Computed values

1. BaCuSiGe2 (space group I4mm): DFT-LDA volume 19.4 Å³/atom
2. antimony(III) selenide (space group P21/m): HISS volume 29.3 Å³/atom; vs experimental value: Sb2Se3 (Pnma): volume 26.92 Å³/atom (diffraction)
3. Mg2Ga3AlO8 (space group R3m), -0.75% biaxial strain in the (0001) plane: DFT (r2SCAN) volume 9.9 Å³/atom
4. Si7C (space group P-4m2), at 10 GPa: GFN1-xTB (tight binding) volume 17.4 Å³/atom
5. CsSnTeS2 (space group P1): r²SCAN+SOC volume 37.2 Å³/atom
6. BaSrIn (space group F-43m): HISS volume 48.4 Å³/atom
7. CuGaBr4 (space group I-4): DFT (r2SCAN) (remark: doubtful: two programs disagree under PBEsol) volume 29.8 Å³/atom
8. NaZnSH (space group R-3m): r²SCAN+D3(BJ)-ATM+SOC volume 16.2 Å³/atom
9. NbIn3 (space group I4/mmm): DFT (r2SCAN) volume 20.8 Å³/atom
10. TcPd2PtO6 (space group Cmmm): OFR2 volume 11.1 Å³/atom
11. YScCu (space group I4mm): SevenNet-l3i5 (machine-learned potential) volume 22.7 Å³/atom
12. ScZrFeCo (space group P4mm): hybrid DFT (HSE06) volume 15.4 Å³/atom
13. BaMgRh2N2 (space group P4/mmm): hybrid DFT (HSE06) volume 18.2 Å³/atom
14. Sc4S (space group R-3m), at 2 GPa: MACE-MPA-0 (machine-learned potential) volume 21.9 Å³/atom
15. Pb3GeSn2 (space group P3m1): hybrid DFT (HSE06) volume 36.2 Å³/atom
16. scheelite-type bismuth(III) arsenate: DFT-LDA volume 12.5 Å³/atom; vs experimental value: volume 12.58 Å³/atom (diffraction)